Computed values

compound  space group  system  experimental value  functional  calculated lowest direct band-gap energy E_dir [eV]
SiO2  Pna21  uniaxially strained by +3.6% along [010], zero transverse strain  unstrained SiO2 (P42/mnm): optical gap = 8.75 eV (single crystal, 290 K, optical absorption threshold)  HSE06@PBE  7.445
Ga4Te2SeS  -  sheet, +1% uniaxial strain along a shortest lattice vector  -  HSE06@PBE  2.267
ordered Mg0.5Zn0.5Se  R3m  -  -  PW91  1.653
CaCo2ZrO6  R32  -  -  PBEsol  0.309
YSc2InN4  R3m  -3.6% biaxial strain in the (0001) plane, other dimensions held  -  LDA  1.188
ordered HfSnS3.5Se0.5  Cm  uniaxial strain ε = +2% along [001]  -  r²SCAN  0.457
double perovskite LiSr2ReO6  Fm-3m  -  -  mBJ  2.807
Mg2SbI  R3m  -  -  HSE06@PBE  0.987
Cs2Zn3N2Te  P6/mmm  -  -  LDA  0.668
ScNiAs  F-43m  -  -  HSE06  1.665
LaYAl2O6  I-42m  -1.5% (001) biaxial strain, out-of-plane dimension fixed  -  LDA  3.504
Ba2SnTiO6  Amm2  -  -  HSE06+D3(BJ)  4.308
InAlPAs  P3m1  -2.4% biaxial strain in the (0001) plane  -  GW (G₀W₀@LDA)  0.809
AlBN2  Pmm2  -  -  HSE06@PBE  4.210
cubic perovskite PbTiO3  -  optimized from Pm-3m input geometry  -  LDA  1.637
ordered Ga0.8Al0.2P  I-4m2  -  -  HSEsol  2.213
MgS  P63mc  biaxial ε_∥ = +3%, (0001) plane  -  HSE06@PBE  4.075
ordered InTe0.5Se0.25S0.25  P3m1  biaxial ε_∥ = -1.5%, (0001) plane  -  PBE0  1.589
Ga3AlAs4  P3m1  +1.5% biaxial strain in the (0001) plane  Ga0.75Al0.25As (alloy, F-43m): band gap = 1.81 eV (film, 300 K, direct, reflectivity)  PBE0@PBE  1.860
rutile GeO2  -  at 10 GPa  GeO2 (rutile, P42/mnm) at ambient pressure: band gap = 4.68 eV  HSE06  4.097
LiCaGaAs2  P3m1  biaxial ε_∥ = -1.2%, (0001) plane  -  r2SCAN0  1.294
LiZnF3  Pm-3m  -  -  r²SCAN  2.209
GeS  -  two-dimensional structure, biaxial in-plane strain ε = -1.2%  -  PBE0@PBE  3.067
ZrSnS3Se  P3m1  cell parameters taken from TiSnS3Se  -  MS2  1.313
ordered In0.2Ga0.2Al0.6As  R3m  +1.5% (0001) biaxial strain, out-of-plane dimension fixed  -  HSEsol  0.893
wolframite-type ScTaO4  P2/c  -4.5% biaxial strain in the (001) plane, other dimensions held  -  PBEsol  4.106
Li2Nb4O11  C2/m  at 12 GPa  -  HSE06  3.991
SnGeO3  C2/m  -  -  PBE0@PBE  2.319
ordered MgI0.5Br1.5  -  two-dimensional structure  -  GLLB-SC  6.373
MgZnO2  R3m  +1% biaxial strain in the (10-10) plane  MgZnO2 (alloy, P63mc): band gap = 4.5 eV (film)  LDA  1.503
ordered Sn0.75Si0.25C  P-43m  +1% (001) biaxial strain, out-of-plane dimension fixed  -  RPBE  1.574
Ga3PAs2  P3m1  -  -  AM05  0.805